| compound | symmetry | system | method | remark | result | measured |
|---|---|---|---|---|---|---|
| HfSn3S8 | Pmmm | - | SevenNet-l3i5 (machine-learned potential) | without LO-TO splitting | ω$_{max}$(Γ) 400 1/cm | - |
| orthorhombic barium monosilicide (BaSi) | No. 63 | at 0.5 GPa | GGA-PBE | - | length of lattice vector a 5.034 Å; b 12.06 Å; c 4.134 Å; mass per unit volume 4.376 g/cm3; avg. NN distance r$_{NN}$ 2.951 Å; shortest Ba–X distance (X in the first shell) 3.404 Å | BaSi (Cmcm): a = 5.028, b = 11.929, c = 4.131 Å (diffraction, on the paper's own axes); BaSi (Cmcm) at ambient pressure: density = 4.433 g/cm³ (X-ray) |